Computed values

1. rhombohedral Al3Ga2N5 (space group R3m), under 4 GPa pressure: PET-OMAD-S (machine-learned potential) volume per atom 10.6 Å³ per atom
2. monoclinic AgCsAsCl6 (space group C2), uniaxial strain ∥ [001]: -0.5%: PET-OMAD-S (machine-learned potential) volume per atom 32.4 Å³ per atom
3. tetragonal AlZn2CuS4 (space group I-42m): PET-OMAD-S (machine-learned potential) volume per atom 18.6 Å³ per atom
4. rhombohedral SnPbSSe (space group R3m), under 4.5 GPa pressure: r2SCAN meta-GGA volume per atom 25.1 Å³ per atom
5. trigonal SiP (silicon phosphide) (space group P-3m1), +1% biaxial strain parallel to (0001): r2SCAN+rVV10 volume per atom 20.9 Å³ per atom [expt.: unstrained SiP (Cmc21): volume = 20.64 Å³/atom (293 K, diffraction)]
6. Cd4HgSSe4 (space group R3m), +1.6% biaxial strain in the (0001) plane: SOGGA volume per atom 27.8 Å³ per atom
7. tetragonal EuB2 (space group I4/mmm): HSE06 hybrid DFT (remark: not the ground state) volume per atom 17.2 Å³ per atom
8. monoclinic Ti2Nb2CN3 (space group Pm): SevenNet-l3i5 (machine-learned potential) volume per atom 10.8 Å³ per atom
9. tetragonal ZnCuCa4 (space group P4/mmm): DFT (PBEsol) volume per atom 28.1 Å³ per atom
10. B3N2P (space group Imm2), +3.6% biaxial strain in the (100) plane: BLYP volume per atom 8.6 Å³ per atom
11. tetragonal Ni3Nb2Ti (space group P4/mmm): r2SCAN+rVV10 volume per atom 13.6 Å³ per atom
12. cubic NiTaSi (space group F-43m), under 10 GPa pressure: r2SCAN meta-GGA volume per atom 14.2 Å³ per atom
13. cubic RuMnW2 (space group Fm-3m): HSE12 (remark: doubtful: the cell isn't fully relaxed) volume per atom 14.8 Å³ per atom
14. hexagonal Zn2Na2PAs (space group P-6m2): MS2 volume per atom 20.2 Å³ per atom
15. ZnCdSn2O6 (space group R3): DFT (PBEsol) volume per atom 11.9 Å³ per atom
16. CaSnTe2 (space group P4/mmm): HSE06 hybrid DFT volume per atom 32.4 Å³ per atom
17. trigonal TiSn2S3Se3 (space group P3m1), under 2 GPa pressure: DFT-LDA volume per atom 20.8 Å³ per atom
18. tetragonal In5AuBa (space group P4/mmm): MACE-MPA-0 (machine-learned potential) volume per atom 28.1 Å³ per atom
19. rutile SnO2 (space group P42/mnm), +2% biaxial strain in the (100) plane: r2SCAN meta-GGA volume per atom 12.3 Å³ per atom [expt.: unstrained SnO2 (P42/mnm): volume = 11.92 Å³/atom (diffraction)]
20. monoclinic GaAlIn2O4 (space group C2): DFT (PBEsol) volume per atom 16.5 Å³ per atom
21. cubic KCsS (space group F-43m): DFT (PBEsol) volume per atom 38.5 Å³ per atom
22. orthorhombic NiVSi (space group Imma): r2SCAN meta-GGA volume per atom 11.6 Å³ per atom
23. V4Pt (space group C2/m): r2SCAN+rVV10 volume per atom 13.4 Å³ per atom
24. PdZnIn4 (space group P4/mmm): N12 volume per atom 22.3 Å³ per atom
25. B2 LuZn (space group Pm-3m): MACE-MPA-0 (machine-learned potential) volume per atom 21.2 Å³ per atom [expt.: volume = 21.27 Å³/atom (diffraction)]
26. orthorhombic Rh5Ti (space group Cmmm), uniaxial strain ∥ [001]: -2%: DFT (PBEsol) volume per atom 13.6 Å³ per atom
27. tetragonal YbCs2Cl4 (space group I4/mmm), under 1.5 GPa pressure: r2SCAN meta-GGA volume per atom 33.6 Å³ per atom
28. GdCo2Si2 (space group I4/mmm): DFT (PBEsol) volume per atom 14.4 Å³ per atom
29. monoclinic Ga4MgO7 (space group C2/c), under 6 GPa pressure: r2SCAN meta-GGA volume per atom 11.7 Å³ per atom
30. tetragonal La3Ba (space group P4/mmm): r2SCAN meta-GGA volume per atom 41.8 Å³ per atom
31. rhombohedral Hf3N4 (hafnium(IV) nitride) (space group R-3m): r2SCAN meta-GGA volume per atom 12.0 Å³ per atom [expt.: Hf3N4 (I-43d): volume = 10.75 Å³/atom (diffraction)]
32. SrAlO3 (space group Pm-3m): DFT (PBEsol) volume per atom 10.9 Å³ per atom